First-principles data

A sulfur-on-carbon substitution (SC) (6-fold site) in Al₆C₃N₂ in R3̄m (1 out of 12) was studied in DFT-r2SCAN, where its lattice constant a equals 3.292 Å, its lattice constant c equals 40.63 Å, its mean distance from the doped site to its 6 nearest neighbours equals 2.492 Å and its change in volume per atom equals 3.143 %.
Within DFT-r2SCAN, a lanthanum-on-barium substitution (LaBa) in Ba₂CuO₃ in Immm (1 out of 10) is found to have a lattice constant a of 3.742 Å, a lattice constant b of 4.169 Å, a lattice constant c of 12.96 Å, a mean distance from the doped site to its 7 nearest neighbours of 2.552 Å and a change in volume per atom of -0.993 %.
Ba₅Ga₂Sb in Fmmm was studied in DFT-r2SCAN, where its lattice constant a equals 12.36 Å, its lattice constant b equals 12.38 Å and its lattice constant c equals 16.84 Å.
Within DFT-r2SCAN, As₄GaIn₄P in Cm is found to have a lattice constant a of 13.99 Å, a lattice constant b of 4.227 Å and a lattice constant c of 10.36 Å.
Within DFT-PBEsol, Co₄NiPd₂ in R3m is found to have a lattice constant a of 2.570 Å and a lattice constant c of 43.37 Å.
A copper-on-gold substitution (CuAu) in Au₂In₃Sb in P4̄m2 (1 out of 8) was studied in DFT-r2SCAN, where its lattice constant a equals 4.678 Å, its lattice constant c equals 6.608 Å, its mean distance from the doped site to its 8 nearest neighbours equals 2.781 Å and its change in volume per atom equals -1.516 %.
Zr4AlN3 in P63/mmc was studied in DFT-r2SCAN, where its lattice constant a equals 3.239 Å and its lattice constant c equals 25.03 Å.
An iodine-on-selenium substitution (ISe) (site 4 of 4) in Ga₂InSe₂Te in P1 (1 out of 12) was studied in r2SCAN+D3(BJ), where its lattice constant a equals 3.982 Å, its lattice constant b equals 8.741 Å, its lattice constant c equals 10.54 Å, its mean distance from the doped site to its 3 nearest neighbours equals 2.900 Å and its change in volume per atom equals 2.266 %.
Within DFT-PBEsol, hexagonal lanthanum oxysulfide (biaxially strained by +3% in the (0001) plane) is found to have a lattice constant a of 4.141 Å and a lattice constant c of 6.683 Å. When unstrained La2O2S (hexagonal, P-3m1) is measured, a = 4.04 Å.
Within DFT-r2SCAN, an antimony-on-selenium substitution (SbSe) (site 1 of 2) in In₃Sc₂Se₆Y in C2/m (1 out of 18) is found to have a lattice constant a of 6.951 Å, a lattice constant b of 12.05 Å, a lattice constant c of 7.970 Å, a mean distance from the doped site to its 6 nearest neighbours of 3.009 Å and a change in volume per atom of 0.209 %.
Within r2SCAN+D3(BJ), an arsenic-on-titanium substitution (AsTi) in 1T-titanium disulfide (1 out of 9) is found to have a lattice constant a of 3.426 Å, a lattice constant c of 5.643 Å, a mean distance from the doped site to its 6 nearest neighbours of 2.426 Å and a change in volume per atom of 0.421 %.
Within DFT-r2SCAN, a lead-on-yttrium substitution (PbY) in 2H delafossite CuO₂Y (1 out of 8) is found to have a lattice constant a of 3.550 Å, a lattice constant c of 11.39 Å, a mean distance from the doped site to its 6 nearest neighbours of 2.414 Å and a change in volume per atom of 1.495 %.
C₂Co₆GaMg in Fm3̄m was studied in DFT-r2SCAN, where its lattice constant a equals 7.495 Å.
A phosphorus-on-oxygen substitution (PO) (site 2 of 3) in SO₃ (sulfur trioxide) in P2₁/c (1 out of 24) was studied in r2SCAN+D3(BJ) (remark: doubtful: the cells may differ in a second way, such as a distortion that only some of them made, so their differences needn't come from the stated change), where its lattice constant a equals 6.287 Å, its lattice constant b equals 4.108 Å, its lattice constant c equals 9.272 Å, its mean distance from the doped site to its nearest neighbour equals 1.941 Å and its change in volume per atom equals 10.61 %.
SnGeSi in Imma was studied in DFT-r2SCAN, where its lattice constant a equals 4.124 Å, its lattice constant b equals 4.181 Å, its lattice constant c equals 17.82 Å, its density equals 4.744 g/cm³, its mean distance to the nearest neighbour equals 2.497 Å and its shortest distance between two atoms other than H equals 2.456 Å.
YZrZn4 in F-43m was studied in DFT-r2SCAN, where its lattice constant a equals 7.500 Å.
Within DFT-r2SCAN, a titanium-on-zirconium substitution (TiZr) in Al₆Sc₂Zr in P6/mmm (1 out of 6) is found to have a lattice constant a of 7.687 Å, a lattice constant c of 3.163 Å, a mean distance from the doped site to its 14 nearest neighbours of 2.990 Å and a change in volume per atom of -0.651 %.
ordered PbSe₀.₅Te₀.₅ in P4/nmm was studied in DFT-r2SCAN, where its lattice constant a equals 4.505 Å and its lattice constant c equals 12.72 Å.
CoHfRuSc in P4mm was studied in DFT-r2SCAN, where its lattice constant a equals 3.192 Å and its lattice constant c equals 6.353 Å.
An yttrium-on-hafnium substitution (YHf) in 1T-hafnium ditelluride in P3̄m1 (1 out of 9) was studied in r2SCAN+rVV10, where its lattice constant a equals 4.011 Å, its lattice constant c equals 6.733 Å, its mean distance from the doped site to its 6 nearest neighbours equals 3.013 Å and its change in volume per atom equals 1.381 %.
rhombohedral BaBiO3 in R-3 was studied in DFT-HSE06, where its lattice constant a equals 6.175 Å, its lattice constant c equals 14.93 Å, its density equals 7.969 g/cm³, its mean distance to the nearest neighbour equals 2.249 Å and its shortest distance between two atoms equals 2.108 Å. When it is measured, a = 6.179, c = 15.039 Å (diffraction). When BaBiO3 (orthorhombic) is measured, the density is 7.88 g/cm³.
A gold-on-platinum substitution (AuPt) (site 1 of 3) in Al₃La₂Pt₄Si in P4̄m2 (1 out of 16) was studied in DFT-r2SCAN, where its lattice constant a equals 4.350 Å, its lattice constant c equals 10.18 Å, its mean distance from the doped site to its 4 nearest neighbours equals 2.573 Å and its change in volume per atom equals 0.518 %.
Within DFT-PBEsol, a niobium-on-hafnium substitution (NbHf) (site 2 of 4) in Hf₄N₃ in R3m (1 out of 16) is found to have a lattice constant a of 3.159 Å, a lattice constant c of 31.30 Å, a mean distance from the doped site to its 3 nearest neighbours of 2.197 Å and a change in volume per atom of -0.752 %.
Within DFT-HSE06, HfV₂O₇ (hafnium pyrovanadate) in Pa3̄ is found to have a lattice constant a of 8.865 Å. Measurements on HfV2O7 (Pa-3) find a = 8.753 Å (diffraction).
Within DFT-r2SCAN, a rhodium-on-copper substitution (RhCu) in triclinic copper tungstate (1 out of 4) (remark: not the ground state) is found to have a lattice constant a of 4.630 Å, a lattice constant b of 4.915 Å, a lattice constant c of 5.756 Å, a mean distance from the doped site to its 4 nearest neighbours of 2.015 Å and a change in volume per atom of -2.000 %.
Within DFT-PBEsol, LaCoO3 in Pnma is found to have a lattice constant a of 5.321 Å, a lattice constant b of 7.567 Å and a lattice constant c of 5.384 Å.
Within DFT-PBEsol, an iodine-on-selenium substitution (ISe) (site 1 of 2) in ordered PbS₀.₆₂₅Se₀.₃₇₅ in P1̄ (1 out of 6) is found to have a lattice constant a of 4.240 Å, a lattice constant b of 9.494 Å, a lattice constant c of 11.25 Å, a mean distance from the doped site to its 6 nearest neighbours of 3.255 Å and a change in volume per atom of 1.572 %.
A bismuth-on-tin substitution (BiSn) (site 2 of 3) in La₂Pd₃Sn₄Ti in C222 (1 out of 12) was studied in DFT-r2SCAN, where its lattice constant a equals 6.351 Å, its lattice constant b equals 6.357 Å, its lattice constant c equals 11.55 Å, its mean distance from the doped site to its 4 nearest neighbours equals 2.789 Å and its change in volume per atom equals 0.932 %.
Cu substituting for Si in Ba3Ga4Si2 in C2/m (1 in 6) was studied in DFT-r2SCAN, where its lattice constant a equals 12.66 Å, its lattice constant b equals 4.337 Å, its lattice constant c equals 9.053 Å, its mean distance from the doped site to its 3 nearest neighbours equals 2.450 Å and its change in volume per atom equals 0.478 %.
Within DFT-r2SCAN, a scandium-on-yttrium substitution (ScY) (next to 6 Te) in PtTe₄Y₅ in Fmmm (1 out of 15) is found to have a lattice constant a of 6.021 Å, a lattice constant b of 6.026 Å, a lattice constant c of 31.06 Å and a change in volume per atom of -0.796 %.
Within DFT-r2SCAN, a hafnium-on-zirconium substitution (HfZr) (site 1 of 2) in B₂Co₃Zr in R3̄m (1 out of 6) is found to have a lattice constant a of 8.338 Å, a lattice constant c of 8.992 Å, a mean distance from the doped site to its 20 nearest neighbours of 2.899 Å and a change in volume per atom of -0.189 %.
Within DFT-r2SCAN, Pt substituting for Al (site 4 of 5) in TiAl3 in I4/mmm (8.33% Pt) is found to have a lattice constant a of 3.876 Å, a lattice constant c of 33.12 Å, a mean distance from the doped site to its 12 nearest neighbours of 2.755 Å and a change in volume per atom of -0.292 %.